Calculated properties

Calculations on MnBeS2 in No. 122 (at 4.5 GPa) with r2SCAN yield a hole effective mass m_h* harmonically averaged over directions of 1.628 m0, a highest spin moment of any atom of 4.215 Bohr magnetons and a median of the optical transition energies of 6.746 eV.
Calculations on Rb2MgIBr3 in Immm (at 1.5 GPa) with HSE06 yield a lattice parameter along the a axis of 5.244 Å, a b-axis lattice constant of 5.611 Å, a lattice constant c of 16.78 Å, a crystal density of 3.779 g/cm3, an average nearest-neighbor distance of 2.847 Å and a minimum distance from I to its nearest neighbors of 2.805 Å.
Calculations on Al2CuTi2 in No. 107 (-2% biaxial strain in the (001) plane) with r2SCAN yield a perpendicular strain ε_⊥ along the (001) normal of 2.514 %.
Calculations on MoNb5HfN7 in No. 107 with r2SCAN yield a computed band gap E_g of 0.00 eV.
Calculations on HgSb2SeSCl2 in No. 8 (+2% biaxial strain in the (100) plane, other dimensions held) with GW (G0W0 from HSE06) yield a computed band gap E_g of 2.43 eV.
In the lab, TiN (Fm-3m) shows a longitudinal speed of sound of 9.4 km/s (Brillouin scattering), a transverse speed of sound of 5.72 km/s (Brillouin scattering) and a Debye temperature of 650 K. With PBEsol, we obtain for titanium nitride (TiN) in No. 187 an aggregate compressional wave velocity V_P of 9.632 km s⁻¹, a polycrystalline shear wave velocity of 5.596 km s⁻¹ and a Debye temperature Θ_D from the average sound velocity of 871.2 K.
With HSE06, we obtain for LaAuAg in I4mm (on the lattice of HfAuAg) a density of electronic states g(E) within roughly 0.2 eV on either side of the Fermi level of 0.323 states/eV per atom and a mean magnitude of the group velocity on the Fermi surface of 8.203 10⁵ m/s.
Calculations on BiSbTe3 in No. 12 with PBEsol yield an enthalpy of formation of -0.01 eV/atom.
With HISS, we obtain for dizirconium silicide (Zr2Si) in No. 139 a density of electronic states g(E) within roughly 0.2 eV on either side of the Fermi level of 0.481 states/eV per atom.
With MACE-MPA-0 (machine-learned potential), we obtain for NiAu8In5 in Amm2 (remark: doubtful: it relaxed to a cell whose proportions differ from the given one's by over 8%) an enthalpy of formation of -0.09 eV/atom.
Calculations on ScNiGa in P-62m with PET-OMat-S (machine-learned potential) yield a lowest q = 0 optical phonon frequency ν_opt (minus sign if imaginary) of 122.2 cm^-1.
Calculations on Ni4PtCo2Mn in No. 123 with OFR2 yield a magnetization M of 1.20 Bohr magnetons per atom.
With r2SCAN, we obtain for AlNiIrNb in No. 131 an optical reflectance for 589 nm light of 49.31 %, a real part of the complex refractive index at 589 nm of 3.453, an optical constant k at λ = 589 nm of 2.724, a real part of the complex refractive index at 193 nm of 1.596 and an optical constant k at λ = 193 nm of 2.435.
With optB86b-vdW, we obtain for Ag3NiBa2Si2 in No. 156 (on the lattice of Ba2NiCu3Si2) a computed band gap E_g of 0.00 eV.
Calculations on Mo2SSe3 in Pmm2 with GFN1-xTB (tight binding) (remark: doubtful: it relaxed to a cell whose proportions differ from the given one's by over 8%) yield an E − E(P21/m ordering) of -5.980 meV per atom.
With PET-OMat-S (machine-learned potential), we obtain for Al3Cu2Pt in No. 164 (remark: without LO-TO splitting) a highest optical phonon frequency at Γ of 300 cm^-1.
With HSE06, we obtain for Hf2InTe4 in P2/m (+2% uniaxial strain along [010]) a density of electronic states g(E) within roughly 0.2 eV on either side of the Fermi level of 0.326 states/eV per atom, a strain energy E_s of 2.439 meV per atom and a σ (uniaxial, tension positive) of 1.169 GPa.
Calculations on Mn2SeTe in No. 156 with LDA (remark: not the ground state) yield an elastic modulus C12 of 38.69 GPa, an elastic modulus C13 of 37.46 GPa, an elastic modulus C33 of 72.12 GPa, an elastic modulus C44 of 11.01 GPa, a highest spin moment of any atom of 4.775 Bohr magnetons and a polycrystalline Poisson's ratio ν (Hill average) of 0.381.
Calculations on ZnRh4Zr2Sc in No. 166 (+1.5% biaxial strain in the (11-20) plane) with r2SCAN yield a density of electronic states g(E) within roughly 0.2 eV on either side of the Fermi level of 0.567 states/eV per atom, a strain energy E_s of 3.980 meV per atom and a mean biaxial stress (tension positive) of 2.692 GPa.
With PBEsol+DMFT, we obtain for Nb2P3 in Cmcm a largest paramagnetic-state d-shell local moment at long times of 0.080 Bohr magnetons, a largest unscreened (instantaneous) d-shell local moment of 1.717 Bohr magnetons and a quasiparticle mass enhancement factor m*/m_b of 1.064.
In experiments on CuGaSe2 (I-42d), the volume is 21.76 Å³/atom (293 K, diffraction). Calculations on chalcopyrite copper gallium diselenide with HSE06 yield a volume of 22.1 Å^3/atom.
With HSE06, we obtain for AlV2TiC2 in No. 194 (remark: without LO-TO splitting) a highest optical phonon frequency at Γ of 723 cm^-1.
Calculations on CsLaS2 in R-3m (+1.6% biaxial strain in the (11-20) plane) with r2SCAN (remark: doubtful) yield an electron band mass of 0.59 m0.
Calculations on Al2GaIn3Sb6 in No. 21 with evGW@r2SCAN yield a computed direct gap E_g,dir of 1.007 eV.
When CS14 (rhombohedral, R-3m) at ambient pressure is measured, a = 10.668, c = 11.551 Å (single crystal, X-ray diffraction). Calculations on CS14 in R-3m (at 1 GPa) with HSE06+D3 yield a lattice parameter along the a axis of 10.66 Å, a lattice constant c of 11.36 Å, a crystal density of 2.052 g/cm3, an average nearest-neighbor distance of 1.936 Å, a minimum distance from C to its nearest neighbors of 1.541 Å and a maximum distance from C to its first-shell neighbors of 1.541 Å.
With PBEsol, we obtain for Cu2PtCo3 in No. 38 a density of electronic states g(E) within roughly 0.2 eV on either side of the Fermi level of 1.029 states/eV per atom, a spin polarisation near the Fermi level of -67.00 % and a highest spin moment of any atom of 1.782 Bohr magnetons.
Calculations on Rh8Cu in I4/mmm with PET-OMat-S (machine-learned potential) yield a bulk modulus B_0 of 226 GPa.
With r2SCAN, we obtain for Rh2PuSi2 in No. 139 (+2% biaxial strain in the (100) plane) (remark: not the ground state) a magnetization M of 1.10 Bohr magnetons per atom.
Calculations on Rb4Te3Se in No. 6 (+1.5% biaxial strain in the (001) plane) with GLLB-SC yield an electron band mass of 1.03 m0.
With PBEsol, we obtain for SnPt6Sr2 in No. 12 (remark: without LO-TO splitting) a highest optical phonon frequency at Γ of 230 cm^-1.
With PET-MAD-S 1.6 (machine-learned potential), we obtain for AlPd6Hf in No. 65 (Cmmm order) a bulk modulus B_0 of 157 GPa.
With HSE06, we obtain for In2Pt12ZrHf in No. 139 (+1.5% biaxial strain in the (110) plane) a volume of 16.2 Å^3/atom.